Calculated properties

Within HSE06, HOScSe (space group P21/m, monoclinic) (lattice parameters set to YHOSe values) is found to have a computed minimum direct band gap of 2.949 eV.
Within HSE06, BeCN2 (space group I-4m2, tetragonal) (+4.5% (001) biaxial strain) is found to have a computed minimum direct band gap of 5.426 eV.
Within PBEsol+D3(BJ), BaCaSr2Te4 (space group P2/m, monoclinic) is found to have a computed minimum direct band gap of 1.527 eV.
Al2N3Sc (space group I-4m2, tetragonal) (at p = 2.5 GPa) was studied in HSE06, where its computed minimum direct band gap equals 3.635 eV.
ordered Mg0.5Zn0.5O (space group I41/amd, tetragonal) (-0.75% (001) biaxial strain) was studied in r²SCAN, where its computed minimum direct band gap equals 3.881 eV. As measured, Mg0.5Zn0.5O (alloy, P63mc) has a band gap of 4.5 eV (film).
Within HISS, Hg3SSe2 (space group P3m1, trigonal) is found to have a computed minimum direct band gap of 0.325 eV.
Within DD-r2SCANH+SOC, Sc4O4I3Br (space group Cm) is found to have a computed minimum direct band gap of 3.951 eV.
ferroelectric lithium metatantalate (+1.6% (10-10) biaxial strain) was studied in SCAN0, where its computed minimum direct band gap equals 6.299 eV. In the lab, unstrained LiTaO3 (R3c) shows a smallest direct gap of 4.9 eV (298 K).